First-principles data

Formula & Symmetry & System & Method & Remark & Result & lab value \\
\hline
(11$\bar{2}$0) hexagonal NiCu$_{3}$ surface & P$\bar{6}$m2, No. 187 & 3.7-Å-thick slab & HSE & doubtful & work function 4.4 eV & - \\
monoclinic ordered In$_{0.125}$Ga$_{0.875}$As$_{0.375}$Sb$_{0.625}$ & Pm, No. 6 & neutral Sb vacancy (site 2 of 5), calculated in a cell of 32 atoms & r²SCAN & - & mean outward shift of the defect site's first shell of neighbours -0.651 Å; largest shift of a host atom 2.973 Å & - \\
wolframite indium niobate & - & Lu atom occupying a Nb lattice site, sublattice concentration 1/4 & HSE & - & substitution energy 4.1 eV & - \\
trigonal Ru$_{2}$Rh & P$\bar{3}$m1, No. 164 & neutral Ru vacancy (next to 12 Ru), calculated in a cell of 54 atoms & r²SCAN & - & density of states within about 0.4 eV of the Fermi level 1.015 states/eV per atom & - \\
SnGe2Si7 & P1 & neutral Ge vacancy (site 2 of 2), 30-atom cell, from the pure elements & WC & doubtful: it includes the strain energy of another functional's geometry & formation energy 2.9 eV & - \\
In2Ga2BAs5 & Cm & (010) surface, 7.9 Å film & GGA-PBEsol & - & electron affinity 4.1 eV & - \\
hexagonal Y$_{3}$RhPd$_{2}$Sn$_{3}$ & P$\bar{6}$2m, No. 189 & - & GGA-PBEsol & - & lowest optical phonon at the zone centre (negative if imaginary) 99.11 cm⁻¹ & - \\
(100) tetragonal Ti$_{4}$Co surface & I4/m, No. 87 & 3.5-Å-thick slab & r²SCAN & - & work function 3.6 eV & - \\
(110) cubic NaSrAs surface & F$\bar{4}$3m, No. 216 & 7.6-Å-thick slab & r²SCAN & - & ionization potential 3.7 eV & - \\
(110) tetragonal Mn$_{5}$Fe$_{2}$Ni$_{3}$ surface & P4/mmm, No. 123 & 4.0-Å-thick slab & r²SCAN & - & net magnetic moment 2.9 μB per atom & - \\
orthorhombic SnZrS$_{3}$ & Pnma, No. 62 & - & GGA-PBEsol & - & volume 23 Å³ per atom & volume 23.63 Å³/atom (295 K, diffraction) \\
monoclinic Ag$_{8}$SbAs$_{2}$ & C2/m, No. 12 & - & r²SCAN & - & volume 20 Å³ per atom & - \\
ZrRuSb & F-43m & Pb substituting for Sb, 1 in 8 & r2SCAN+SOC & - & substitution energy 1.5 eV & - \\
cubic MgAuIn & F$\bar{4}$3m, No. 216 & - & MACE-MPA-0 (machine-learned potential) & without LO-TO splitting & highest zone-center phonon frequency 177 cm⁻¹ & - \\
monoclinic InSbS$_{2}$Se & P2$_{1}$/m, No. 11 & atomically thin sheet, 1 monolayer & HSEsol & - & ionization potential 6.3 eV & - \\
Pb2SnS2Se & P1 & neutral Sn interstitial, 36-atom cell, from the pure elements & PET-MAD-S 1.6 (machine-learned potential) & - & formation energy 1.9 eV & - \\
(010) monoclinic Cu$_{2}$CdGeSTe$_{3}$ surface & Cm, No. 8 & 12.7-Å-thick slab & r²SCAN & - & ionization potential 5.1 eV & - \\
(100) orthorhombic Sc$_{2}$NiIn$_{2}$Sn$_{4}$ surface & Cmmm, No. 65 & 6.3-Å-thick slab & r²SCAN & - & surface energy 1.0 J/m² & - \\
orthorhombic Au$_{2}$Cu$_{3}$Zn$_{3}$ & Pmmm, No. 47 & - & r2SCAN+rVV10 & - & density of states within about 0.4 eV of the Fermi level 0.261 states/eV per atom & - \\
orthorhombic Ag$_{9}$Cu & Pmmm, No. 47 & neutral B at an interstitial site, calculated in a cell of 40 atoms & N12 & - & density of states within about 0.4 eV of the Fermi level 0.270 states/eV per atom & - \\
trigonal U$_{2}$PN$_{2}$ & P$\bar{3}$m1, No. 164 & - & r²SCAN & - & net magnetic moment 0.6 μB per atom & - \\
monoclinic Zn$_{2}$Cr$_{3}$O$_{8}$ & C2/m, No. 12 & - & HSE & doubtful: it includes the strain energy of another functional's geometry & formation energy -1.8 eV per atom & - \\
monoclinic Bi$_{5}$As$_{3}$Te$_{6}$ & Pm, No. 6 & - & GGA-PBEsol & - & density 7.858 g/cm³; mean distance to the nearest neighbour 2.905 Å; lattice constant a 7.430 Å; lattice constant b 4.281 Å; lattice constant c 13.76 Å; β of the conventional cell 100.6 ° & - \\
CuAl2-type iron digermanide & - & - & HSE & - & density of states within about 0.4 eV of the Fermi level 0.259 states/eV per atom; spin polarisation near the Fermi level 22.84 %; largest spin moment on one atom 2.687 μB & ordered moment 1 μB (for Fe, 4.2 K, approximate) \\
1T-ZrTe2 & P-3m1 & Fe substituting for Zr, 1 in 9 & LDA & - & density of states within about 0.4 eV of the Fermi level 0.450 states/eV per atom; spin polarisation near the Fermi level -8.43 %; net spin moment of the cell 3.112 μB; largest spin moment on one atom 2.870 μB & - \\
(110) cubic ScZrPtPd surface & F$\bar{4}$3m, No. 216 & 4.6-Å-thick slab & HSE & - & work function 3.6 eV & - \\
orthorhombic ordered SrZnIn$_{2.5}$Ga$_{0.5}$ & Amm2, No. 38 & - & r2SCAN+SOC & - & density of states within about 0.4 eV of the Fermi level 0.280 states/eV per atom; energy of mixing from SrZnIn3 and SrZnGa3 in the I4mm structure -0.481 meV/atom & - \\
rhombohedral ScBiSe$_{3}$ & R3m, No. 160 & - & MACE-MPA-0+D3(BJ) (machine-learned potential) & - & shear modulus (Hill average) 20.92 GPa; Young's modulus (Hill average) 53.70 GPa; elastic constant C11 81.52 GPa; elastic constant C12 27.44 GPa; elastic constant C13 23.77 GPa; elastic constant C33 62.53 GPa & - \\
(001) tetragonal RhNi$_{4}$Cu$_{4}$ surface & I4/mmm, No. 139 & 3.5-Å-thick slab & HSE & doubtful: it includes the strain energy of another functional's geometry & surface energy 1.3 J/m² & - \\
monoclinic Hf$_{2}$VS$_{3}$Se$_{3}$ & Cm, No. 8 & - & rVV10 & - & lattice constant a 18.87 Å; lattice constant b 3.621 Å; lattice constant c 5.947 Å; density 6.056 g/cm³; mean distance to the nearest neighbour 2.529 Å; β of the conventional cell 90.07 ° & - \\
tetragonal TiCoNi$_{6}$ & P4/mmm, No. 123 & Mn atom occupying a Ni lattice site (site 2 of 2), sublattice concentration 1/24 & GGA-PBEsol & - & density of states within about 0.4 eV of the Fermi level 1.079 states/eV per atom; spin polarisation near the Fermi level -49.10 %; net spin moment of the cell 16.95 μB; largest spin moment on one atom 2.632 μB & - \\
(010) orthorhombic Fe$_{5}$As surface & Cmmm, No. 65 & 17.8-Å-thick slab & LDA & - & net magnetic moment 1.7 μB per atom & - \\